First-principles data

Task: estimate the LAK result for wurtzite ZnO (applied [1-100]–[11-20] shear of +1.5%).
Answer: computed direct gap E_g,dir 1.442 eV
In experiments on unstrained ZnO (P63mc), the band gap is 3.4 eV (0 K).

Q: What does PET-OMAD-S+D3(BJ) (machine-learned potential) give for ordered InP0.125As0.625Sb0.25 (R3m)?
A: The C44 is 19.96 GPa, the Poisson's ratio (Voigt–Reuss–Hill average) is 0.319, the hardness (Vickers, empirical estimate) is 3.472 GPa, the aggregate compressional wave velocity V_P is 3.888 km/s, the aggregate shear-wave velocity V_S is 2.005 km/s and the Debye temperature from elastic wave velocities is 218.9 K.

Q: What does hybrid DFT (HSE06) give for SbNbO4 (Cmc21)?
A: The atomic volume is 14.0 Å3/atom.
Experimentally, SbNbO4 (Pna21) has a volume of 13.47 Å³/atom (diffraction).

Task: estimate the MACE-MPA-0 (machine-learned potential) result for TaVMn4Ga2 (I4/mmm).
Answer: ΔE_f -0.23 eV per atom

Task: estimate the DFT (PBEsol) result for BaCaBiBr (R-3m).
Answer: atomic volume 38.2 Å3/atom

Task: estimate the DFT (r2SCAN) result for SrMoF6 (C2/m) (biaxially strained by +0.75% in the (100) plane) (remark: doubtful: it relaxed to a cell whose proportions differ from the given one's by over 8%).
Answer: maximum site-projected spin moment 1.241 Bohr magnetons, strain energy E_s 0.623 meV atom⁻¹ and mean in-plane normal stress in the tension-positive convention 0.931 GPa

Task: estimate the DFT (r2SCAN) result for K2CaCdBi2 (P-4m2).
Answer: lowest optical phonon frequency at Γ (imaginary shown as negative) 54.80 1/cm, average lattice thermal conductivity at room temperature 1.247 W/m·K, lattice thermal conductivity κ_⊥ (normal to c) at room temperature 1.520 W/m·K, lattice thermal conductivity in the c direction at room temperature 0.699 W/m·K and average κ_L at room temperature (isotopically pure) 1.252 W/m·K

Q: What does AM05 give for Ir2NiAgAl4 (Cmmm)?
A: The density of electronic states g(E) within roughly 0.2 eV on either side of the Fermi level is 0.309 states/eV per atom.

Q: What does hybrid DFT (HSE06) give for Pd4Zn2GaSn (P4/mmm)?
A: The ΔE_f is -0.70 eV per atom.

Q: What does PET-MAD-S 1.6 (machine-learned potential) give for RbNaCdF6 (P312)?
A: The ΔE_f is -2.08 eV per atom.

Q: What does DFT (PBEsol) give for Ag5AuO4 (C2/m)?
A: The bulk elastic modulus is 50 GPa.

Q: What does hybrid DFT (HSE06) give for ordered Sn0.25Ge0.75O (P1) (biaxially strained by +0.75% in the (001) plane)?
A: The computed band-gap energy is 2.44 eV.

Q: What does DFT (PBEsol) give for LaSbAs (P-6m2)?
A: The ΔE_f is -0.75 eV per atom.

Q: What does SG4 give for Cu2GeSe3 (Imm2) (on the lattice of Cu2GeS3)?
A: The computed band-gap energy is 0.00 eV.
In the lab, unstrained Cu2GeSe3 (diamond type) shows a band gap of 0.8 eV.

Q: What does SevenNet-l3i5 (machine-learned potential) give for WTi5C6 (P-6m2)?
A: The ΔE_f is -0.32 eV per atom.

Q: What does r²SCAN+SOC give for ZrRhPdCu (Pmmm)?
A: The ΔE_f is -0.66 eV per atom.